Computed values

A vacancy of Ge in diamond-cubic Ge (Fd-3m) (at the measured lattice, charge -3, spin 1/2, about C1 symmetry, nucleus: Ge with 4 Ge at 2.45 to 2.49 Å, 4.31 Å from the atom with the most spin) was studied in DD-PBE0 on HSE06 geometries (remark: probably depends on the cell's size; sensitive to the k-mesh; the isotropic part lacks core polarization), where its a_iso(⁷³Ge) equals -7.44 MHz and its ⁷³Ge anisotropic hf coupling A_aniso (A∥ = A_iso + 2A_aniso) equals -1.99 MHz.
Within HSE06 (partly with r2SCAN force constants) + T-matrix and Boltzmann transport, iron incorporated on the gallium sublattice in hexagonal GaN (defect conc. 1E20/cm3, q = +1, 4 unpaired e⁻, excl. free-carrier scattering) (remark: the same calculation in r2SCAN missed its lab check on dopants that give free carriers; the defect's scattering is probably a little low; leaves out scattering by the defect's spin or reorientation; from a small supercell, whose images affect the defect strongly) is found to have a mean phonon-defect scattering rate τ⁻¹ at a frequency of 1 THz of 0.085 ns⁻¹, a mean phonon-defect scattering rate τ⁻¹ at a frequency of 1.5 THz of 0.43 ns⁻¹, a mean phonon-defect scattering rate τ⁻¹ at a frequency of 2 THz of 1.3 ns⁻¹, a mean phonon-defect scattering rate τ⁻¹ at a frequency of 3 THz of 6.2 ns⁻¹, a mean phonon-defect scattering rate τ⁻¹ at a frequency of 4 THz of 16 ns⁻¹ and a mean phonon-defect scattering rate τ⁻¹ at a frequency of 6 THz of 37 ns⁻¹.
An O atom (bonded to 2 Al at 1.71 to 1.87 Å with an angle of 90°; 0.0 Å from the defect's centre; 1.3 Å into the amorphous Al2O3 from the interface) at an O dangling bond (backed by one Al) (charge -1; 1.3 Å into the amorphous Al2O3 from the interface) in a stack of amorphous Al₂O₃ film on a monolayer of MoS₂ was studied in HSE06 ΔSCF on HSE06+D3(BJ) geometries (remark: atoms' shifts narrowly missed their lab check; one small model of the interface), where its O 1s chemical shift relative to the same atom in the absence of the defect equals -3.29 eV.
Within HSE06, interstitial hydrogen (Hᵢ) diffusion in rhombohedral LaAlO₃ (R-3c) (path: the lowest for long-range travel, charge +1) (remark: an unconfirmed saddle; not checked against measurements) is found to have a diffusion barrier of 0.21 eV.
a free-standing (01-11) film of 6 cation layers cut from hexagonal (P-3m1) La2O3 (indexed on a 3.9 × 3.9 × 6.1 Å cell, 2×1 cell, with 3 H2O taken up on each face per 55 Å² cell) was studied in r2SCAN+rVV10 (remark: not checked against measurements), where its mean bond distance from surface OH to its 2 neighbouring cations equals 2.54 Å, its Bader group charge averaged over surface OH species with 2-fold cation coordination equals -0.76 e, its mean bond distance from surface OH to its 3 neighbouring cations equals 2.57 Å, its Bader group charge averaged over surface OH species with 3-fold cation coordination equals -0.76 e, its mean bond distance from surface OH to its 5 neighbouring cations equals 2.73 Å and its Bader group charge averaged over surface OH species with 5-fold cation coordination equals -0.77 e.
Ge_In point defect in suspended monolayer InSe was studied in HSE06 (remark: not checked against measurements), where its formation energy when neutral (from diamond-structure Ge and solid In) equals 1.79 eV.
dicobalt hexacarbonyl tert-butylacetylene adsorbed on amorphous HfO2 with 6.7 OH per nm² (intact molecule, surface coverage 0.42 nm^-2) was studied in ωB97M-V//r2SCAN+rVV10 (remark: not checked against measurements; one small patch, and a learned potential made the glass), where its ΔE_ads (negative means binding) equals -1.24 eV.
Within PBEsol on r2SCAN geometries, Cd substituting for Zn at the I2 intrinsic stacking fault on (0001) in ZnO (P6₃mc) (defect charge of 0) (remark: not checked against measurements) is found to have a ΔE_seg (site adjacent to the fault plane, nearest position, negative = segregation favored) of -0.017 eV.
Within ωB97M(2)//PBE0-D3(BJ), the gas-phase reaction SeH(NHMe) → Se + MeNH2 (remark: not checked against measurements) is found to have a reaction enthalpy change, ΔH_rxn (298 K) of 122.8 kJ/mol.
WAlB (Cmcm) ((001) top surface, current along [100], single crystal with fully diffuse surfaces) was studied in r2SCAN + a Boltzmann size-effect model (remark: not checked against measurements; its bulk resistivity comes from a calculation that missed its lab check), where its resistivity of a 5 nm wide square wire at 295 K equals 31.8 μΩ-cm, its resistivity of a 10 nm wide square wire at 295 K equals 21.9 μΩ-cm and its resistivity of a 20 nm wide square wire at 295 K equals 16.7 μΩ-cm.
Within r2SCAN-D4//PBE0-D3(BJ), the gas-phase reaction Ru(Me-amd)2(CO)2 → Ru(Me-amd)(CO)2 + Me-amd (Me-amd: N,N'-dimethylacetamidinato) (remark: not checked against measurements) is found to have a bond dissociation energy at 298 K (as an enthalpy) of 290.0 kJ/mol.
Within B3LYP-D4/C-PCM with 12 explicit outer waters, [Y(NO₃)(H₂O)₇]²⁺ dissolved in water (dodecahedral, singlet, ligand bound by 1 O; ligand, in any protonation state: nitrate) is found to have a mean Y–O_ligand bond distance of 2.428 Å, an average Y–O_w bond distance of 2.407 Å, a count of donated hydrogen bonds to outer-sphere water of 14 and a number of hydrogen bonds donated to the solute by outer-shell water molecules of 4.
ZrB₁₂ (Fm-3m) was studied in rev-vdW-DF2, where its cell volume per atom equals 7.8 A^3/atom. Experiment gives ZrB12 (Fm-3m) a volume of 7.81 Å³/atom (140 K, diffraction).
Within HSE06, the chromium interstitial in alpha-quartz SiO₂ (remark: a lower state may be missing; less sure for a partly filled d or f shell; the carriers may be the host's own; a charge may not be stable; the host's gap may be too narrow; this method missed its lab check) is found to have a (3+/2+) thermodynamic transition level above the valence band edge of 0.30 eV and a (3+/2+) thermodynamic transition level below the conduction band edge of 7.52 eV.
Within ωB97M-V//r2SCAN+rVV10, the reaction Ga* + 3 F* + Htfac(g) → Ga vacancy + GaF2(tfac)(g) + HF(g) (tfac = trifluoroacetylacetonate) at a top Ga atom (originally bonded to 3 F and 2 O) on fluorinated β-Ga2O3(010), with 11.6 F per nm² (1.37 nm² cell) (remark: r2SCAN+rVV10 missed its lab check on which materials etch; the surface is metastable, as it has a lower form) is found to have an energy of the overall reaction per atom removed of 3.95 eV.
gaseous YI2 (name: yttrium diiodide) was studied in PBE0-D3(BJ)//ωB97X-D3(BJ) (remark: not checked against measurements; probably a little low, as the bonds to iodine come out too short), where its VEA equals 1.38 eV and its vertical detachment energy (VDE) of the anion equals 1.58 eV.
Within B2GP-PLYP-D3(BJ)//ωB97X-D3(BJ), the electron-impact fragmentation of Ru(CO)₃(PF₃) gas into the positive ion Ru(CO)₃⁺ and the negative ion PF₃⁻ (remark: not checked against measurements) is found to have a thermochemical onset at 0 K of 9.96 eV.
Within r2SCAN, an In atom (neighbours O at 2.07, 2.14, 2.14, 2.21 and 2.31 Å; nearest metal Ga at 2.96 Å; 5.26 Å from the defect) at an O vacancy (charge +1; the missing O was bonded to 1 In, 2 Ga and 1 Zn; nearest metals Ga at 1.8 Å, In at 1.9 Å, Ga at 2.1 Å, Zn at 2.5 Å and Zn at 3.5 Å) in a-In–Ga–Zn–O with cation ratio In:Ga:Zn = 1:2:1 (remark: a learned potential made the glass; this form is never the stable one in HSE06) is found to have a s contribution to the local spin moment in the PAW sphere of 0.004 electrons, a p component of the local spin magnetization in the PAW sphere of 0.002 electrons and a l = 2 spin population in the atom's PAW augmentation sphere of 0.001 electrons.
Within HSE06 on r2SCAN geometries, a Zn atom (bonded to 5 O; to 4 O without the defect; 3.79 Å from the defect) at an O vacancy (charge 0; the missing O was bonded to 3 In and 1 Zn; nearest metals Zn at 1.7 Å, In at 2.1 Å, In at 2.1 Å, In at 2.6 Å and In at 3.5 Å) in a-In–Ga–Zn–O with cation ratio In:Ga:Zn = 2:1:1 (remark: such values missed their lab check; a learned potential made the glass) is found to have a ⁶⁷Zn NMR quadrupolar coupling parameter C_Q of 17.4 MHz.
Within PBEsol ΔSCF on r2SCAN+rVV10 geometries, a Cl atom (bonded to Ti, and to Al of the surface; Cl-Ti 2.37 Å, Cl-surface Al 2.51 Å) of intact adsorbed TiCl4 on amorphous Al₂O₃ surface with F at an areal density of 7.2 atoms/nm² (adsorption density 0.90 nm⁻²) (remark: not checked against measurements; one small patch, and a learned potential made the glass; the surface is metastable, as it has a lower form; partly dissociated, with a bond stretched by over 18%; a bond of the surface opens) is found to have a Cl 2p3/2 core-electron binding energy shift (ΔCEBE) relative to Cl bound to Ti in an isolated TiCl₄ molecule of -0.96 eV.
Within r2SCAN+rVV10, polar orthorhombic (Pca21) ZrO2 with Ti on 9.38% of the cation sites (stress-free, one quasi-random Zr29Ti3O64 cell, single domain, axis 1 the long one and 3 along the polarization as counted from fluorite) (remark: not checked against measurements) is found to have a d33 of -4.5 pm/V, a d31 of -11.8 pm/V, a d32 of -4.1 pm/V, a d15 of -7.8 pm/V, a d24 of 7.1 pm/V and a piezoelectric strain coefficient d33,f of a laterally clamped film, along c of -7.63 pm/V.
Within r2SCAN+rVV10, the band of the rock of AsH2 bonded to Si (one mode per cell) at the reacting site after the step AsH3(g) → AsH2* + H* (at neighbouring atoms of two dimers in one row (bare Si and bare Ge)) on clean, 2×1-reconstructed (001) face of silicon (slab model with a cell area of 2.4 nm²) (remark: the product may have lower forms) is found to have a harmonic wavenumber of 625 cm-1 and a ν̃_harm with H replaced by ²H of 459 cm-1.
Within r2SCAN+rVV10, the reaction Si-C + H2 → Si-H + H-C of one molecule with one Si-C bond in hydrogenated amorphous silicon carbide (SiC:H) with 42% H (modelled as Si40C44H60) (at one 1.89 Å bond picked as typical, with the attacked Si bonded to 4 C, and the leaving C to 2 H and 2 Si at angles of 105°, 107° and 115° to the bond, before the molecule comes) (remark: the glass is a bond-switching model) is found to have a partial charge of the attacked silicon from Bader analysis of 2.75 e and a Bader charge of the leaving carbon of -1.40 e.
Within transition-state theory on optB88-vdW//r2SCAN+rVV10 (no better than guessing on published processes), the initial uptake of bis(cyclopentadienyl)ruthenium after the inhibitor trimethoxy(propyl)silane (100 Pa; a layer with a one-molecule gap in each cell wherever it stays) on bare TiN(100) vs. amorphous SiO₂ (4.1 OH nm⁻²) (precursor pressure of 10 Pa) (remark: r2SCAN+rVV10 missed its lab check on sticking probabilities; first steps on ideal surfaces, not a film's selectivity; one patch of a glass that a learned potential made; the slab has a lower form; this approach missed its lab check on selectivity; uptake on TiN(100) may be too high) is found to have a log10 of the uptake rate on TiN(100) over that on SiO₂ at 150 °C of 14.0.
scission of surface-bound CCHCHCCC into surface-bound CCHCHCC and a carbon adatom on Ru(10-11) was studied in harmonic transition-state theory on RPBE//rev-vdW-DF2, where its log10(k_f/s⁻¹) at 200 °C equals 0.5, its log10(k_f/s⁻¹) at 300 °C equals 2.7, its log10(k_f/s⁻¹) at 400 °C equals 4.2 and its log10 of the reverse rate constant in s⁻¹ at 300 °C, per site at unit coverages equals -1.1.
the gas-phase dissociative electron attachment e⁻ + GeH3(NHtBu) → GeH2(NHtBu)⁻ + H was studied in B2GP-PLYP-D3(BJ)//ωB97X-D3(BJ) (remark: not checked against measurements), where its thermochemical onset at 0 K equals 1.92 eV.
Within CCSD(T)//ωB97X-D3(BJ), the gas-phase dissociative electron attachment e⁻ + MoCp(OH) → Mo(OH)⁻ + Cp (remark: not checked against measurements; some of this molecule's thresholds have a large triples correction) is found to have a thermochemical onset at 0 K of 3.45 eV.
gaseous Cu(nacnac)(CO) (name: carbonyl(N,N'-dimethyl-2,4-pentanediiminato)copper) was studied in r2SCAN-D4//ωB97X-D3(BJ) (remark: not checked against measurements), where its IP_vert equals 6.76 eV and its adiabatic IP equals 6.73 eV.
Within CCSD(T)//PBE0-D3(BJ), the gas-phase reaction Zn(NEtMe)2 → ZnH(NEtMe) + MeN=CHMe (remark: not checked against measurements) is found to have a one-step activation enthalpy at 298 K of 166.9 kJ/mol.
Within r2SCAN+rVV10, a C atom (in C2H5S; bonded to 3 H and C) of reacted EtSH (split into C2H5S (on N and Si) and H (on Si)) on bare β-Si₃N₄ (0001) surface (adsorption density 0.67 nm⁻²) (remark: the surface is metastable, as it has a lower form; other products may be lower) is found to have a d(C–H) of 1.09 Å, a C–C bond length of 1.51 Å and a z coordinate relative to the highest non-hydrogen atom of the slab without adsorbate of 2.4 Å.
An O atom (bonded to 3 In and 1 Ga; to 4 In and 1 Ga without the defect; 2.62 Å from the defect) at an O vacancy holding one H (charge +1; as H on metal; the missing O was bonded to 4 In; nearest metals In at 2.2 Å, In at 2.3 Å, In at 2.4 Å, In at 2.5 Å and In at 3.7 Å) in non-crystalline In-Ga oxide of metal composition In:Ga = 1:1 was studied in r2SCAN (remark: such values missed their lab check; a learned potential made the glass), where its ¹⁷O quadrupolar coupling constant C_Q equals 4.26 MHz and its EFG asymmetry parameter η equals 0.52.
Within LAK on r2SCAN geometries, a Ga atom (bonded to 4 O; 1.91 Å from the defect) at an O vacancy (charge +2; the missing O was bonded to 3 Ga; nearest metals Ga at 1.9 Å, Ga at 1.9 Å, Ga at 2.4 Å, Zn at 2.7 Å and Zn at 3.1 Å) in a-In–Ga–Zn–O with cation ratio In:Ga:Zn = 1:3:2 (remark: such values missed their lab check; a learned potential made the glass) is found to have a nuclear quadrupole coupling constant C_Q of ⁷¹Ga of -26.3 MHz.